DFT results

BEEF-vdW run on Mn1 O8 V3 Zn2 [R-3m, #166], -0.75% biaxial strain parallel to (0001) finished: net moment = 0.71 μB per atom
PBEsol+DMFT run on Co3 Ir1 [Imm2, #44], -0.8% biaxial strain parallel to (001) finished: calculated band gap = 0.00 eV
DFT-r2SCAN run on Ga1 Hf2 Ni4 Zn1 [P-3m1, #164], [1-100] axis strained uniaxially by +0.8% finished: volume = 14.1 Å³ per atom
DFT-PBEsol run on BaAu2VSe4 [I222], no spin finished: calculated band gap = 0.00 eV
DFT-r2SCAN run on Cd4 Mg1 S4 Te1 [R3m, #160], [0001] axis strained uniaxially by -1.2% finished: energy relative to the unstrained cell = 0.759 meV/atom, uniaxial stress, positive in tension = -0.753 GPa
DFT-r2SCAN run on orthorhombic tridymite (SiO2) [C2221, #20], +2.4% biaxial strain parallel to (010) finished: volume = 15.6 Å³ per atom [measured: unstrained SiO2 (C2221): volume 15.08 Å³/atom (diffraction)]
DFT-PBEsol run on Ga2 Se6 Zn3 [R3, #146], +1% biaxial strain parallel to (10-10) finished: volume = 23.7 Å³ per atom
DD-r2SCANH run on Al1 In1 O3 [R3c, #161], -1% biaxial strain parallel to (0001) finished: calculated smallest direct gap = 5.501 eV
vdW-DF-cx run on Pb2 Ta1 [Fddd, #70], using the TaSn2 cell parameters finished: density of states within about 0.4 eV of the Fermi level = 0.494 states/eV per atom
DFT-r2SCAN run on As1 Ga1 In1 P1 [Ima2, #46] finished: energy of formation = -0.40 eV per atom
WC run on Pt3 V2 Zn1 [P4/mmm, #123] finished: density of states within about 0.2 eV of the Fermi level = 0.610 states/eV per atom
DFT-r2SCAN run on Cr3 Sn1 [Pm-3n, #223], using the Cr3Al cell parameters finished: density of states within about 0.2 eV of the Fermi level = 0.754 states/eV per atom, shear modulus (Hill average) = 145.1 GPa, Young's modulus (Hill average) = 385.6 GPa, elastic constant C11 = 614.6 GPa, elastic constant C12 = 253.7 GPa, elastic constant C44 = 125.4 GPa
DFT-HSE06 run on Na6AsPS8 [Pm], -1% uniaxial strain along [001] finished: calculated band gap = 3.46 eV
HISS run on O7 Y5 [C2/m, #12], [010] axis strained uniaxially by +1.5% finished: calculated band gap = 0.00 eV
DFT-PBEsol run on Ba4SnGe3O12 [P1] finished: volume = 17.0 Å³ per atom
mBEEF run on Al2 Fe5 [R-3m, #166] (remark: doubtful: it includes the strain energy of another functional's geometry) finished: energy of formation = -0.26 eV per atom